How well do first-principles methods describe rock-salt GdS?

Cohesive energy: experiment: 266 kcal/mol, or 5.77 eV per atom (mass spectrometry) | calculated: DFT-r2SCAN 5.76 eV/atom; r2SCAN+rVV10 6 eV/atom; DFT-PBE 5.47 eV/atom
Debye temperature: experiment: 325 K (NaCl structure, from elastic constants, from measured elastic constants) | calculated: DFT-r2SCAN 306 K
Density: experiment: 7.26 g/cm³ (cubic) | calculated: r2SCAN+rVV10 7.29 g/cm³; DFT-PBEsol 7.472 g/cm³; DFT-PBE 7.13 g/cm³; DFT-r2SCAN 7.2 g/cm³
Formation energy: experiment: -440 kJ/mol, or -2.28 eV/atom (formation enthalpy, 298 K, solution calorimetry) | calculated: DFT-r2SCAN -2.271 eV/atom; r2SCAN+rVV10 -2.317 eV/atom; DFT-PBE -2.1 eV/atom
Bulk modulus: experiment: 120 GPa | calculated: DFT-r2SCAN 94 GPa
Lattice constant a: experiment: 5.565 Å (NaCl type, 298 K); 5.566 Å (cubic) | calculated: DFT-PBEsol 5.521 Å